Computed values

DFT (PBE) run on orthorhombic Zn3Ge3Sb4F4 [Imm2, #44] finished: atomic volume = 21.7 Å³ per atom
PBE+D3(BJ) run on tetragonal BiMgLi2 [P4/mmm, #123] finished: atomic volume = 19.8 Å³ per atom
PET-OMat-S (machine-learned potential) run on monoclinic NiCo2RuSi8 [Cm, #8] finished: atomic volume = 13.6 Å³ per atom
revPBE run on BaAlS2F [P4/mmm] finished: atomic volume = 19.9 Å³ per atom
DFT (r2SCAN) run on trigonal Pb2Cd4S3Se3 [P3m1, #156] finished: atomic volume = 30.2 Å³ per atom
MACE-MPA-0 (machine-learned potential) run on tetragonal Nb2ScRbO6 [I-42m, #121] finished: atomic volume = 12.8 Å³ per atom
DFT (PBEsol) run on tetragonal VTaSc2O8 [I-4, #82], (001)-plane biaxial strain: +3% finished: atomic volume = 11.0 Å³ per atom
EAM (force field) run on rhombohedral Cu2Ni2Co [R3m, #160], (0001)-plane biaxial strain: -1.5% finished: atomic volume = 11.0 Å³ per atom
DFT (PBE) run on HfTiO4 [I-4m2] finished: atomic volume = 13.1 Å³ per atom
PET-OMAD-S+D3(BJ) (machine-learned potential) run on rhombohedral Al2In3As5 [R3m, #160] finished: atomic volume = 25.3 Å³ per atom
DFT (PBEsol) run on trigonal MoWN2 [P-3m1, #164] finished: atomic volume = 9.9 Å³ per atom
DFT (r2SCAN) run on monoclinic BiBaO3 [C2/m, #12], (010)-plane biaxial strain: +1.2% finished: atomic volume = 16.9 Å³ per atom; vs measured: unstrained BiBaO3 (C2/m): volume 16.42 Å³/atom (diffraction)